Cu2(OH)3Cl (Pnma): calculated and measured properties

Volume: calculated: r2SCAN+U 10.47 Å³/atom; r2SCAN 10.45 Å³/atom | lab: 10.49 Å³/atom (diffraction); 10.48 Å³/atom (diffraction)
Formation energy: calculated: r2SCAN+U -0.974 eV/atom; r2SCAN -0.917 eV/atom | lab: -396.2 kcal/mol for Cu4Cl2(OH)6, or -0.9545 eV/atom (formation enthalpy, atacamite)
Density: calculated: r2SCAN+U 3.76 g/cm³; r2SCAN 3.77 g/cm³ | lab: 3.76 g/cm³ (atacamite, from specific gravity)